DFT results

When CH3N3O2Se (P-1) (at 6 GPa) is calculated with DSH, the theoretical band gap is 6.6 eV.
When Hf5In3 (Cmmm) is calculated with HISS, the theoretical band gap is 0.0 eV.
We ran HSE06+D3(BJ) on NbF4 (I4/mmm) (+3% biaxial strain in the (001) plane, other dimensions held) and found that its theoretical band gap is 0.0 eV.
We ran PBEsol on alpha-KTe (at 0.5 GPa) (remark: doubtful: differences from other cells or methods may come from unequal k-meshes, smearings or other settings) and found that its theoretical band gap is 0.0 eV.
When γ-MgH2 (Pbcn) (-1.6% uniaxial strain along [010]) is calculated with PBE0, the theoretical band gap is 5.4 eV.
When ZnAl2Se4 (R-3m) is calculated with HSE06+D3, the theoretical band gap is 1.9 eV. When ZnAl2Se4 (I-4) is measured, the band gap is 3.5 eV (single crystal, 298 K).
When CsMg3CdP3 (Pmm2) is calculated with r2SCAN+D3(BJ), the theoretical band gap is 1.6 eV.
When RbKOsO2F4 (Cm) (at 8 GPa) is calculated with TASK, the theoretical band gap is 1.9 eV.
When Pb3In2O6 (I4/mmm) is calculated with r2SCAN, the theoretical band gap is 1.6 eV.
When Mn4CoPd15 (P4/mmm) (on the lattice of Mn4CoNi15) is calculated with PBEsol, the theoretical band gap is 0.0 eV.
We ran PBEsol on LaCu4Sn2 (I4/mcm) and found that its theoretical band gap is 0.0 eV.
We ran optB88-vdW on ordered GaP0.75As0.25 (I-42m) and found that its theoretical band gap is 1.4 eV. When GaP0.75As0.25 (alloy, F-43m) is measured, the band gap is 2.12 eV (300 K, indirect, single-crystal epitaxial film, optical measurement).
We ran r2SCAN on Ba2LuBiO6 (P4/mmm) (P4/mmm order with 67% unlike pairs) and found that its theoretical band gap is 0.5 eV.
When BaAg2Bi4 (Cmmm) is calculated with r2SCAN+D3(BJ), the theoretical band gap is 0.0 eV.
We ran r2SCAN on Li2UO4 (Cmmm) and found that its theoretical band gap is 2.2 eV.
We ran GW (G0W0 from PBE) on HgBr2 (Cmc21) (at 4.5 GPa) and found that its theoretical band gap is 2.4 eV. Measurements on HgBr2 (Cmc21) at ambient pressure find a band gap of 3.5 eV (end member of Hg(Br,I)2 series).
We ran LDA+SOC on ReSnS2Se2 (P-3m1) and found that its theoretical band gap is 0.0 eV.
When Co2S (Cmcm) (at 6 GPa) is calculated with vdW-DF, the theoretical band gap is 0.0 eV.
We ran PBEsol on PbAu2SiSe4 (I222) (on the lattice of BaAu2SiSe4) and found that its theoretical band gap is 0.3 eV.
We ran LDA on HfScIr2 (Fm-3m) and found that its theoretical band gap is 0.0 eV.
We ran LDA on AgCu4NiSn2 (Pm) and found that its theoretical band gap is 0.0 eV.
We ran PBEsol on ZrNbPd12Sb2 (I4/mmm) and found that its theoretical band gap is 0.0 eV.
We ran vdW-DF-cx on TiSn2Pt2Se10 (P3m1) (+2.4% uniaxial strain along [1-100]) and found that its theoretical band gap is 0.0 eV.
When Ta2Mo3 (I4/mmm) is calculated with HSE06, the theoretical band gap is 0.0 eV.
When ZrTaSnS6 (Cm) (-1% biaxial strain in the (001) plane) is calculated with HSE06+D3(BJ), the theoretical band gap is 0.0 eV.
We ran PBEsol on MgZn2O3 (I-4m2) and found that its theoretical band gap is 1.4 eV. Experimentally, MgZn2O3 (alloy, P63mc) has a band gap of 3.99 eV (film, optical transmission).
We ran r2SCAN on In3Se2S (Immm) (on the lattice of Sc3Se2S) and found that its theoretical band gap is 0.0 eV.
When SrIrGe3 (I4mm) (-0.75% uniaxial strain along [110]) is calculated with PBEsol, the theoretical band gap is 0.0 eV.
When BaCu2O2 (I41/amd) (-1.5% biaxial strain in the (110) plane) is calculated with HSE06, the theoretical band gap is 2.5 eV.
When Mo3Te4 (R-3) (-1% uniaxial strain along [0001]) is calculated with HSE06, the theoretical band gap is 0.0 eV. Experimentally, unstrained Mo3Te4 (hR15, R-3) has a band gap of 0 eV (a metal, no gap).
We ran HSE06 on MnCoPd2Ge8 (I4mm) (remark: not the ground state) and found that its theoretical band gap is 0.0 eV.
We ran r2SCAN on Ni5O8 (F-43m) (remark: doubtful) and found that its theoretical band gap is 0.0 eV.